Computed values

Pt4CdSc in F-43m, #216 | optB88-vdW | mean density of states in a window of roughly ±0.2 eV centred on EF: 0.379 states/eV per atom
WLuSr2O6 in C2/m, #12, +4.5% shear strain between [100] and [010] | AM05 | mean density of states in a window of roughly ±0.2 eV centred on EF: 0.335 states/eV per atom
InRhIrTa in I-4m2, #119, on the lattice of ZrIrRhIn | DFT-LDA | mean density of states in a window of roughly ±0.2 eV centred on EF: 0.853 states/eV per atom | mean carrier speed at the Fermi energy: 2.437 10⁵ m/s
SrCaAg2Cu2Si4 in C222 | DFT (PBEsol) | mean density of states in a window of roughly ±0.2 eV centred on EF: 0.306 states/eV per atom
SnGaAg2Sr in I4mm, #107, on the lattice of SrAg2GaGe | vdW-DF-cx | mean density of states in a window of roughly ±0.2 eV centred on EF: 0.388 states/eV per atom
Cu3BaO4 in Cmmm, #65, +3% biaxial strain in the (010) plane, other dimensions held | PBEsol+D3(BJ) | mean density of states in a window of roughly ±0.2 eV centred on EF: 0.341 states/eV per atom | degree of spin polarisation around EF: 1.04 % | highest spin magnetic moment among all atomic sites: 0.218 μ_B
Heusler TiCo2Al in Fm-3m | DFT-LDA | mean density of states in a window of roughly ±0.2 eV centred on EF: 0.822 states/eV per atom | mean carrier speed at the Fermi energy: 2.419 10⁵ m/s | degree of spin polarisation around EF: 15.74 % | highest spin magnetic moment among all atomic sites: 0.266 μ_B; vs lab value: ordered moment 0.35 μB (for Co)
W2Hf2N3 in Imm2, #44 | HSE12 | mean density of states in a window of roughly ±0.2 eV centred on EF: 0.373 states/eV per atom
Cu2AgZn in P4/mmm | r2SCAN meta-GGA | mean density of states in a window of roughly ±0.2 eV centred on EF: 0.277 states/eV per atom
Cu2Pd3V in P4/mmm, #123 | DFT-LDA | mean density of states in a window of roughly ±0.2 eV centred on EF: 0.771 states/eV per atom
Co3PtN in Pm-3m, +2% biaxial strain in the (001) plane | vdW-DF-cx | mean density of states in a window of roughly ±0.2 eV centred on EF: 1.125 states/eV per atom | degree of spin polarisation around EF: -68.01 % | highest spin magnetic moment among all atomic sites: 1.551 μ_B
TaIrCu in Imm2 | optB86b-vdW | mean density of states in a window of roughly ±0.2 eV centred on EF: 0.535 states/eV per atom | mean carrier speed at the Fermi energy: 4.643 10⁵ m/s